Calculations on K2SeBr6 (space group Fm-3m, cubic) (+2% [111] uniaxial strain, lateral dimensions fixed) with GLLB-SC (remark: doubtful) yield a direction-averaged hole mass mh (harmonic mean) of 1.972 m_0.
With rev-vdW-DF2, we obtain for Sn3GeO4 (space group Cm) (at 1.5 GPa) a volume of 16.3 Å³ per atom.
With PBE, we obtain for KRbMn2F6 (space group Fm-3m, cubic) (under biaxial strain of +1.5% in the (001) plane) a volume of 15.9 Å³ per atom.
Calculations on TiNb2CN2 (space group I4mm, tetragonal) (under uniaxial strain of -1.6% in the [001] direction) with PET-OMat-S (machine-learned potential) yield a volume of 10.7 Å³ per atom.
Calculations on SrNi2As2O8 (space group R-3) with PBE+U yield a maximum site-projected spin moment of 1.790 μB.
As measured, Si3N4 (phase not stated) at ambient pressure has a density of 3.2 g/cm³ (fiber). Calculations on willemite-II Si3N4 (space group I-43d, cubic) (pressure: 20 GPa) with PBE yield a unit-cell edge length a of 6.338 Å, a density ρ of 3.659 g cm⁻³, a mean distance to the closest neighbouring atom of 1.718 Å, a minimum distance from N to its nearest neighbors of 1.718 Å, a longest N–neighbour distance in the first coordination sphere of 1.718 Å and a volume strain εV of -6.771 %.
With rVV10, we obtain for Ge2SSe (space group Pmn21) (at 3 GPa) a lowest q = 0 optical phonon frequency ν_opt (minus sign if imaginary) of 40.56 cm-1.
Calculations on ordered Si0.5Ge0.5 (space group P-3m1, trigonal) (under biaxial strain of +1.5% in the (0001) plane) with PET-OMAD-S (machine-learned potential) yield a lowest q = 0 optical phonon frequency ν_opt (minus sign if imaginary) of 46.16 cm-1.
Calculations on SrNiGeO4 (space group Pnma, orthorhombic) with PBE+U yield a maximum site-projected spin moment of 1.790 μB.
Calculations on ThTc2Si2 (space group I4/mmm, tetragonal) (under biaxial strain of -0.8% in the (001) plane) with PBEsol yield a mean density of states in a window of roughly ±0.2 eV centred on EF of 0.967 states/eV per atom, an E_strained − E_unstrained of 0.761 meV/atom and an average in-plane stress (tensile positive) of -1.110 GPa.
Measurements on CuTlSe2 (I-42d) find a volume of 24.81 Å³/atom (diffraction). With LDA, we obtain for chalcopyrite CuTlSe2 a volume of 24.2 Å³ per atom.
With Stillinger-Weber (force field), we obtain for Cd2ZnTe3 (space group I-4m2, tetragonal) a VRH shear modulus G of 19.81 GPa, an E_VRH of 51.95 GPa, a single-crystal elastic constant C11 of 78.57 GPa, a single-crystal elastic constant C12 of 26.88 GPa, a single-crystal elastic constant C13 of 34.35 GPa and a single-crystal elastic constant C33 of 65.44 GPa.